compound	symmetry	theory	remark	result	experiment
monoclinic InIr₂O₆	P2₁/m	r²SCAN	-	mean electron effective mass 3.30 electron masses	-
orthorhombic SrFeNb₂N₄	Cmcm	HSE06	-	calculated band gap 0.00 eV	-
SrCu3Ge	P4/nmm	r²SCAN	-	nearest neighbours (Cu–Ge) 2.44 Å; nearest neighbours (Sr–Cu) 3.20 Å	-
Hf5GaSb3	P63/mcm	r²SCAN	-	volume 20.4 Å³ per atom	-
Sr2NiV11O22	Pm	r2SCAN+U shifted to the HSE06 gap	-	refractive index at long wavelengths 2.70; electronic permittivity 7.30; refractive index at 589 nm 2.83; birefringence at long wavelengths 0.244; birefringence at 589 nm 0.725; onset of direct absorption at 1 per μm 1.49 eV	-
rhombohedral Mg₂In₂Ga₁₅	R-3m	r²SCAN	-	mean Bader basin volume (Mg) 6.8 Å³; mean Bader basin volume (In) 26.0 Å³; mean Bader basin volume (Ga) 20.8 Å³	-
tetragonal BaNi₈P₄	I4/m	r²SCAN	-	reflectance (450 nm) 47 %; reflectance (550 nm) 48 %; reflectance (633 nm) 55 %; reflectance (650 nm) 57 %	-
trigonal Sc₄CNS₂	P-3m1	r²SCAN	-	bulk modulus 141 GPa	-
monoclinic Pb₂PuO₅	C2/m	HSE06	-	calculated least direct gap 2.50 eV	-
rhombohedral Yb₂(CN₂)₃	R-3c	r²SCAN	-	site moments (Yb) 0.85 μB	-
monoclinic NpCl₃F	C2/m	HSE06	-	calculated band gap 3.05 eV	-
triclinic C₂₄H₂₂Na₂O₁₂P₄	P-1	r2SCAN+rVV10	-	bulk modulus 28 GPa	-
orthorhombic Ba₂Ni₃N₂	Aea2	r²SCAN	-	formation energy -0.49 eV per atom	-
Pd4Pt3Ga	C2/m	r²SCAN	-	electrons per atom (filled shells, Pd 4d) 9.3; band centre from the Fermi level (filled shells, Pd 4d) -2.57 eV; electrons per atom (filled shells, Pt 5d) 9.0; band centre from the Fermi level (filled shells, Pt 5d) -3.31 eV; electrons per atom (filled shells, Ga 4s) 1.1; band centre from the Fermi level (filled shells, Ga 4s) -7.67 eV	-
monoclinic NaVO₂F₂	P2₁	r²SCAN	-	gap slope with pressure -19.9 meV/GPa; calculated gap slope with log volume 0.94 eV; calculated least direct gap slope with log volume 1.27 eV; hydrostatic bulk modulus 47.3 GPa	-
cubic TiTaMoCo	F-43m	r²SCAN	-	absorption of a small sphere in water (400 to 700 nm) 8.0 μm²/μm³; absorption of a small sphere in water (700 to 1350 nm) 3.3 μm²/μm³	-
orthorhombic Ca₈Mn₆Ti₂O₂₃	Pmm2	r2SCAN+U	-	nearest neighbours (Ti–O) 1.75 Å; nearest neighbours (Mn–O) 1.81 Å; nearest neighbours (Ca–O) 2.48 Å	-
triclinic C₁₆H₂₄Br₄N₂Zn	P1	r2SCAN+rVV10	-	volume 10.9 Å³ per atom	volume 11.66 Å³/atom (293 K, diffraction)
hexagonal Co₃Ni₃Ir	P6₃/m	r²SCAN	-	nearest neighbours (Ni–Ni) 2.46 Å; nearest neighbours (Co–Ni) 2.48 Å; nearest neighbours (Co–Ir) 2.52 Å	-
tetragonal Ba₂Ag₃Zn₄Al	P-4m2	r²SCAN	-	unscreened plasma energy of free electrons 3.97 eV; least unscreened plasma energy over polarisations 3.14 eV; lowest plasmon 9.29 eV; plasmonic quality −ε1/ε2 at 633 nm 1.1; sunlight absorbed by an opaque piece 30 %; daylight through a 10 nm film 32 %	-
monoclinic V₃Cr₇	C2/m	r²SCAN	-	plasma frequency 4.23 eV; rms Fermi velocity 3.64 ×10⁵ m/s; resistivity times mean free path 12.2 ×10⁻¹⁶ Ω m²; lowest plasma frequency 3.95 eV; highest plasma frequency 4.44 eV; resistivity times mean free path along best axis 11.1 ×10⁻¹⁶ Ω m²	-
monoclinic C₁₁H₁₁ClN₂O₄	P2₁	r2SCAN+rVV10	-	hole mass (along b) 1.5 m_e	-
tetragonal Sr₂MgGa	P4/mmm	r²SCAN	metallic, and in good metals electrons carry most of the heat	bulk over shear modulus 1.51; longitudinal sound speed 3.78 km/s; transverse sound speed 2.24 km/s; mean sound speed 2.48 km/s; Debye temperature 231 K; minimum lattice thermal conductivity 0.45 W/(m K)	-
La3VO6	Cmc21	r2SCAN+U	-	magnetisation 0.15 T	-